Computed values

## wolframite InTaO4 in P2/c
HSE06 results
calculated least direct gap: 5.55 eV

## AuK3Te2 in R-3c, #167
HSE06 results
calculated least direct gap: 3.20 eV

## SrHgTi2O6 in R3
HSE06 results
calculated least direct gap: 3.03 eV

## NiSe6Br2 in P-1
HSE06 results
calculated least direct gap: 1.78 eV

## Ca2TiGeO6 in P21/m
HSE06 results
calculated least direct gap: 4.58 eV

## sodium cuprate(III) (NaCuO$_2$) in C2/m
HSE06 results
calculated least direct gap: 2.86 eV

## BaBe2S3 in Cmcm
r2SCAN results
calculated least direct gap: 3.44 eV

## Ba3ZnMoO7 in Cmcm
HSE06 results
calculated least direct gap: 3.19 eV

## AgHg$_2$AsCl$_2$ in I$\bar{4}$2d
HSE06 results
calculated least direct gap: 1.84 eV

## hafnium triselenide (HfSe$_3$) in P2$_1$/m
HSE06 results
calculated least direct gap: 1.37 eV

## InSeCl in Pmmn
HSE06+D3 results
calculated least direct gap: 1.68 eV
density: 5.09 g/cm³
energy above competing phases: 49 meV/atom
experiment: InSeCl (CdCl2 type, R-3m): density = 4.52 g/cm³ (experimental density, not X-ray)

## RbAu$_5$P$_2$ in I4/mmm
r2SCAN results
calculated least direct gap: 1.06 eV

## HgAsO$_3$ in P$\bar{3}$1m
HSE06 results
calculated least direct gap: 2.86 eV
calculated band gap with spin-orbit coupling: 2.54 eV

## Li$_2$CeBr$_6$ in C2/m
HSE06 results
calculated least direct gap: 2.27 eV

## aluminum oxyhydroxide (AlO(OH)) in R3m
HSE06 results
calculated least direct gap: 8.07 eV

## Cs$_2$PtP$_2$ in Cmcm
HSE06 results
calculated least direct gap: 1.71 eV

## LiBaSb in Pnma
HSE06 results
calculated least direct gap: 1.03 eV

## β-copper(I) tetraiodomercurate(II)
HSE06 results
calculated least direct gap: 1.79 eV
experiment: Cu2HgI4 (I-42m): band gap = 1.96 eV (film, optical measurement)

## K$_2$ZnPF in P6$_3$/mmc
HSE06 results
calculated least direct gap: 2.08 eV

## hafnium carbodiimide (Hf(CN$_2$)$_2$) in C2/c
r2SCAN results
calculated least direct gap: 3.09 eV

## niobium oxide dibromide (NbOBr$_2$) in P$\bar{1}$
HSE06 results
calculated least direct gap: 1.83 eV

## TlIBrF in P2$_1$/m
HSE06 results
calculated least direct gap: 2.87 eV

## Cs$_2$HfSeS$_2$ in Cmcm
HSE06 results
calculated least direct gap: 2.79 eV

## CuZn2GaTe4 in I-42m
HSE06 results
calculated least direct gap: 1.68 eV
density: 5.67 g/cm³
energy above competing phases: 3 meV/atom